Simulation summary

r2SCAN+rVV10 predicts that cubic AlSb has a volume per atom of 29.2 Å^3/atom. Experiment gives it a volume of 28.86 Å³/atom (diffraction).

r2SCAN+rVV10 gives NbNaTe2 (R3m) (remark: another defect is cheaper) a formation energy E_f of the most favorable swap defect between two different elements of 4.04 eV.

r²SCAN predicts that OsRb2O5 (Pnma) has a volume per atom of 18.3 Å^3/atom.

r²SCAN predicts that Pd2RhAs6 (P21/c) has a crystallographic density Dx of 7.83 g/cc, an E_hull (compound itself excluded from the hull) of 10 meV/atom, a cohesive energy Ec of 3.84 eV/atom and a total density of states (TDOS) at EF of 0.05 per eV per atom.

r²SCAN predicts that Cd3C2O6 (R-3c) has a magnetic moment of 0.00 μB/atom.

r2SCAN+rVV10 predicts that TlGeTa2Te2 (P63/mmc) has a crystallographic density Dx of 9.85 g/cc, an E_hull (compound itself excluded from the hull) of 201 meV/atom, a cohesive energy Ec of 4.90 eV/atom and a total density of states (TDOS) at EF of 0.54 per eV per atom.

r2SCAN+U+rVV10 predicts that Cu3Cs2O4 (R-3m) (remark: the magnetic order is undecided) has a magnetic moment of 0.33 μB/atom.

r²SCAN gives Zr6NaC3O6 (P-31m) a shear modulus of elasticity of 49 GPa and an elastic modulus of 122 GPa.

r²SCAN gives the Ta2Th3N7 (110) surface (I4/mmm) (remark: perhaps lowered by a distortion) a surface formation energy of 2.57 J m-2.

PBEsol gives RuDySi2 (Cmcm) a volume per atom of 17.2 Å^3/atom.

r2SCAN+rVV10 predicts that Zr2S (Pnnm) has a volume per atom of 18.5 Å^3/atom.

r²SCAN gives Ru3Hf (Cmcm) a crystallographic density Dx of 12.64 g/cc, an E_hull (compound itself excluded from the hull) of 353 meV/atom, a cohesive energy Ec of 6.39 eV/atom and a total density of states (TDOS) at EF of 0.89 per eV per atom.